DFT results

Compound  Space group  System  Theory  Result  experimental value
Pb₃Sn₃SSe₅  P3m1  -  HSE06 hybrid DFT  calculated maximum gap around the Fermi energy 0.393 eV; calculated energy gap between occupied and unoccupied states 0.393 eV  -
β-UNiO₄  -  -  r2SCAN+SOC  calculated maximum gap around the Fermi energy 0.987 eV; calculated energy gap between occupied and unoccupied states 0.987 eV  -
Mg2SiO4  Fd-3m  -  HSE06 hybrid DFT  calculated maximum gap around the Fermi energy 6.995 eV; calculated energy gap between occupied and unoccupied states 6.995 eV  Mg2SiO4 (forsterite, Pnma): band gap 8.7 eV (300 K, normal-incidence specular reflectance)
magnesium zinc molybdenum oxide MgZnMo₂O₈  P2  substitutional vanadium on the molybdenum site (site 1 of 2), substitution level 1/4  HSE03  calculated maximum gap around the Fermi energy 2.651 eV; total spin magnetic moment of the cell 1 μB; largest on-site spin moment 0.326 μB  -
CuPN2  I-42d  In substituting for Cu, 1 in 8  HSE06 hybrid DFT  calculated maximum gap around the Fermi energy 1.694 eV; calculated energy gap between occupied and unoccupied states 0.591 eV  -
rocksalt gallium nitride  Fm3̄m  substitutional aluminum on the gallium site (Al_Ga), 12.5% Al doping  GW (G0W0@r2SCAN)  calculated maximum gap around the Fermi energy 2.048 eV; calculated energy gap between occupied and unoccupied states 2.048 eV  undoped GaN (wurtzite, P63mc): band gap 3.4 eV (optical)
YAlO₂S  P4mm  neutral vacancy on the oxygen sublattice (V_O), 40-site supercell  r2SCAN+D3(BJ)-ATM  calculated maximum gap around the Fermi energy 2.024 eV; calculated energy gap between occupied and unoccupied states 2.024 eV  -
cesium zinc phosphide CsZn₄P₃  P4/mmm  substitutional barium on the cesium site (Ba_Cs), substitution level 1/4  HSE06 hybrid DFT  calculated maximum gap around the Fermi energy 0.337 eV; calculated energy gap between occupied and unoccupied states 0.000 eV  -
CuSi₂P₃  Cc  substitutional germanium on the phosphorus site (Ge_P) (site 3 of 3), substitution level 1/18  DFT-LDA  calculated maximum gap around the Fermi energy 0.263 eV; calculated energy gap between occupied and unoccupied states 0.000 eV  -
IrAsTe  P213  neutral Ir-on-As antisite, 48-atom cell  HSE06 hybrid DFT  calculated maximum gap around the Fermi energy 1.558 eV; calculated energy gap between occupied and unoccupied states 1.558 eV  -
Cd₂Zn₂Se₃Te  Pm  -  HSE06 hybrid DFT  calculated maximum gap around the Fermi energy 1.690 eV; calculated energy gap between occupied and unoccupied states 1.690 eV  -
calcium copper tungsten oxide CaCuW₂O₈  P1̄  -  r2SCAN meta-GGA  calculated maximum gap around the Fermi energy 1.424 eV; calculated energy gap between occupied and unoccupied states 1.023 eV  -